CsBaF3 (cesium barium fluoride) [Pnma, orthorhombic] by r²SCAN+rVV10 => volume per atom 24.1 Å³ per atom
AlEuHSi [P3m1, trigonal] by r2SCAN => volume per atom 17.6 Å³ per atom
AcGaGe [P-6m2] by r2SCAN => volume per atom 25.5 Å³ per atom
Ti2Bi [I4/mmm] by r²SCAN+rVV10 => volume per atom 20.3 Å³ per atom
Sc2Co intermetallic [I4/mcm, tetragonal] by PBE => volume per atom 18.6 Å³ per atom; vs lab value: volume 19.04 Å³/atom (diffraction)
PdHg2 intermetallic [P4/mmm, tetragonal] by r2SCAN => volume per atom 22.3 Å³ per atom
PrNiAs2 (praseodymium nickel arsenide) [I-4m2, tetragonal] by r2SCAN => volume per atom 20.0 Å³ per atom
Hf2GaSb3 (hafnium gallium antimonide) [P-4m2, tetragonal] by r2SCAN => volume per atom 22.1 Å³ per atom
K3AlS3 (potassium aluminum sulfide) [C2/m, monoclinic] by r2SCAN => volume per atom 28.5 Å³ per atom
HKSSi [C2/m, monoclinic] by r²SCAN+rVV10 => volume per atom 20.3 Å³ per atom
BaOs2Al9 intermetallic [P6/mmm, hexagonal] by r2SCAN => volume per atom 19.6 Å³ per atom
KCd4P3 [P4/mmm] by r²SCAN+rVV10 => volume per atom 24.3 Å³ per atom; vs lab value: KCd4P3 (R-3m): volume 24.20 Å³/atom (200 K, diffraction)
Pr2SiO4(CN2) [P-1] by r2SCAN => volume per atom 13.6 Å³ per atom
strontium metaborate [Pbcn, orthorhombic] by r2SCAN => volume per atom 12.3 Å³ per atom; vs lab value: volume 12.26 Å³/atom (293 K, diffraction)
K2Bi3F11 (potassium bismuth fluoride) [Cm, monoclinic] by r2SCAN => volume per atom 16.0 Å³ per atom
Hf2IrPt5 intermetallic [P-62m, hexagonal] by r2SCAN => volume per atom 16.0 Å³ per atom